ordered Na0.5Li0.5Se (P63/mmc) by LDA -> volume 20.5 Å³/atom
ordered LaSc2In0.5Ga0.5N4 (Cmmm) by PBEsol -> formation energy -1.16 eV/atom
ZnHfO3 (R3c) by MACE-MPA-0+D3(BJ) (machine-learned potential) (remark: without LO-TO splitting) -> highest zone-center phonon 747 cm-1
YNiC2 (Amm2) by r2SCAN -> density of states within about 0.2 eV of the Fermi level 0.274 states/eV per atom, mean Fermi velocity 3.983 10⁵ m/s
ordered PtSe0.5Te1.5 (P-1) by WC (remark: doubtful) -> density of states within about 0.4 eV of the Fermi level 0.352 states/eV per atom
Ir3Co7 (P3m1), at 2.5 GPa by r2SCAN -> magnetic moment 1.37 μB/atom
Zr3NbN4 (I4/mmm) by optB88-vdW -> density of states within about 0.4 eV of the Fermi level 0.402 states/eV per atom
rutile GeO2, +1.6% uniaxial strain along [100] by PBEsol -> volume 9.5 Å³/atom [measured: unstrained GeO2 (P42/mnm): volume 9.20 Å³/atom (diffraction)]
Hg2GeSe4 (I-4), +0.5% biaxial strain in the (100) plane by LDA -> volume 25.3 Å³/atom [measured: unstrained Hg2GeSe4 (I-4): volume 25.87 Å³/atom (150 K, diffraction)]
TiMnPb2Si2 (C2/m) by SCAN -> density of states within about 0.2 eV of the Fermi level 0.524 states/eV per atom, spin polarisation near the Fermi level -20.19 %, largest spin moment on one atom 4.019 μB
In3P2As (P3m1) by PET-OMAD-S (machine-learned potential) -> shear modulus (Hill average) 28.64 GPa, Young's modulus (Hill average) 74.32 GPa, elastic constant C11 106.8 GPa, elastic constant C12 42.35 GPa, elastic constant C13 34.75 GPa, elastic constant C33 112.7 GPa
Pb2HgSe3 (P-3m1) by PET-MAD-S 1.6 (machine-learned potential) -> volume 27.5 Å³/atom